Calculated properties

Task: estimate the EAM (force field) result for MgZrAuPd (F-43m).
Answer: cell volume per atom 19.0 Å^3/atom

Q: What does DFT (PBEsol) give for tetragonal YCu2GeAs (No. 107) (remark: without LO-TO splitting)?
A: The highest Γ-point phonon frequency is 245 cm-1.

Q: What does DFT (r2SCAN) give for monoclinic Mg6IrRh2Cu3 (No. 12) (external pressure of 3 GPa)?
A: The D(E) averaged from about 0.4 eV below to about 0.4 eV above EF is 0.312 states/eV per atom.

Measurements on ZnS (4-layer polytype, P63mc) find a volume of 19.81 Å³/atom (diffraction).
Q: What does rVV10 give for hexagonal ZnS (No. 180)?
A: The cell volume per atom is 18.5 Å^3/atom.

Q: What does OFR2 give for orthorhombic Ba2CdAs2 (No. 36)?
A: The ΔHf is -1.07 eV per atom.

Task: estimate the HISS result for orthorhombic FeAl2 (No. 69).
Answer: net magnetization 0.00 μ_B/atom

Measurements on unstrained BeO (P63mc) find a thermal conductivity of 2.5 W/(cm K), or 250 W/(m K) (approximate). Measurements on unstrained BeO (bromellite, P63mc) find a thermal conductivity of 370 W/(m K) (in the basal plane). Measurements on unstrained BeO (wurtzite, P63mc) find a thermal conductivity of 250 W/(m K) (ceramic).
Task: estimate the DFT (r2SCAN) result for tetragonal BeO (No. 136) (-1.2% biaxial strain parallel to (100)).
Answer: lowest zone-center optical phonon frequency (negative if imaginary) 186.1 cm-1, average κL at 300 K 212.1 W/mK, κL perpendicular to c at 300 K 165.0 W/mK, κL along the c axis at 300 K 306.3 W/mK and lattice thermal conductivity (κxx + κyy + κzz)/3 at 300 K with one isotope per element 214.1 W/mK

Task: estimate the DFT (r2SCAN) result for tetragonal Ca4AsTe2Cl (No. 139).
Answer: ΔHf -1.90 eV per atom

Task: estimate the DFT (r2SCAN) result for tetragonal CuHg2BS4 (No. 82).
Answer: cell volume per atom 19.2 Å^3/atom

Task: estimate the HSE12 result for BaSnZr2O6 (Imm2).
Answer: calculated min. direct gap 4.411 eV

Q: What does hybrid DFT (HSE06) give for orthorhombic Ni3O4 (No. 65) (remark: not the ground state; doubtful: it relaxed to a cell whose proportions differ from the given one's by over 8%)?
A: The ΔHf is -0.62 eV per atom.

Task: estimate the DFT (PBEsol) result for tetragonal Mo3Ru (No. 123).
Answer: bulk resistivity × MFP, basal plane 5.226 10⁻¹⁶ Ω m² and c-axis resistivity scaling figure of merit (ρ0λ) 6.206 10⁻¹⁶ Ω m²